Crystal	Symmetry	Case	Functional	Remark	Result	expt.
HfNbTa₂Ge₂	Cmcm	-	BEEF-vdW	-	calculated VBM–CBM gap 0.00 eV	-
Zn₄SeTe₃	P3m1	-	revTPSS	-	hole effective mass (harmonic mean over directions) 0.246 m0	-
Pb₄Sn₂SeSTe₄	Cm	-	vdW-DF-cx	doubtful: the gap is so narrow that the bands may be inverted	hole effective mass (harmonic mean over directions) 0.077 m0	-
CdCN2	R-3m	+1.6% biaxial strain in the (11-20) plane, other dimensions held	HSE06	-	calculated Eg^dir 3.549 eV; total energy per atom referenced to zero strain 5.093 meV atom⁻¹; half-trace of the in-plane stress tensor (compression negative) 3.919 GPa	-
HfMoTi₂Si₄	Pm	-	PBEsol	-	lowest optical-branch frequency at the BZ center (negative for an imaginary mode) 135.3 cm-1	-
Ta₂SiP	P4mm	lattice fixed to that of W₂SiP	r2SCAN	-	phonon resistivity ρph perpendicular to c at T = 300 K 15.24 micro-ohm cm; phonon resistivity ρph parallel to c at T = 300 K 46.48 micro-ohm cm; electron-phonon coupling strength λ 0.436; mean free path le of conduction electrons at 300 K 6.585 nm	-
HfWO5	Amm2	-	HISS	doubtful	hole effective mass (harmonic mean over directions) 2.513 m0	-
RbSc₂Cl₇	Cmmm	+3% (001) biaxial strain	HSE06	-	calculated Eg^dir 3.857 eV	-
IrGa₂	P6̄2m	-	PET-MAD-S 1.6 (machine-learned potential)	-	V/N 14.7 Å³/atom	IrGa2 (Cmcm): volume 15.32 Å³/atom (diffraction)
Ti2WC2	R3m	-	r2SCAN	-	formation energy from the elements -0.76 eV atom⁻¹	-
BiSO	I4/mmm	-	SevenNet-0 (machine-learned potential)	-	C44 9.54 GPa; VRH Poisson's ratio 0.390	-
ScInSb₂S₆	R3m	-1.5% (0001) biaxial strain	rVV10	-	V/N 23.4 Å³/atom	-
Cd₄Zn₂Se₅Te	P3m1	at 0.5 GPa	PBEsol	without LO-TO splitting	highest phonon wavenumber at q = 0 (without LO–TO splitting) 219 cm-1	-
Zr₂S	P6₃/mmc	-	AM05	-	electronic DOS in a window of about ±0.2 eV centered on the Fermi energy 0.449 states/eV per atom	-
Si₄GeSn₃	Pmm2	at 2 GPa	PET-OMAD-S (machine-learned potential)	-	V/N 24.5 Å³/atom	-
chalcopyrite CuAlSe₂	I4̄2d	+1.5% [110] uniaxial strain	r2SCAN	without LO-TO splitting	highest phonon wavenumber at q = 0 (without LO–TO splitting) 362 cm-1	-
CuAgMnSiTe4	I-4	on the lattice of CuAgHgSiTe4	HISS	-	maximum atom-resolved spin moment 4.723 μB	-
Ba₂P	Fm3̄m	-	rev-vdW-DF2	-	bulk modulus B0 32 GPa	-
HfGeP	P4/nmm	-	PBEsol	-	formation energy from the elements -0.80 eV atom⁻¹	-
BaNiZn	P6₃/mmc	-	r2SCAN	-	V/N 24.6 Å³/atom	-
ZrTi3C2S2	P3m1	-	SevenNet-0 (machine-learned potential)	-	V/N 13.3 Å³/atom	-
CsSbS2	R3m	-	MACE-MPA-0 (machine-learned potential)	-	lowest optical-branch frequency at the BZ center (negative for an imaginary mode) -26.34 cm-1	-
LiAsF₆	C2/m	-	r2SCAN	without LO-TO splitting	highest phonon wavenumber at q = 0 (without LO–TO splitting) 692 cm-1	LiAsF6 (R-3): highest zone-centre phonon 712 cm⁻¹ (powder, infrared absorption)
Na₃In₂GaO₆	P3̄1m	+1% [0001] uniaxial strain	PBEsol	-	lowest optical-branch frequency at the BZ center (negative for an imaginary mode) 76.42 cm-1; mean electronic dielectric constant ε∞ 3.842; directionally averaged long-wavelength refractive index 1.960; birefringence (ne − no) -0.223	-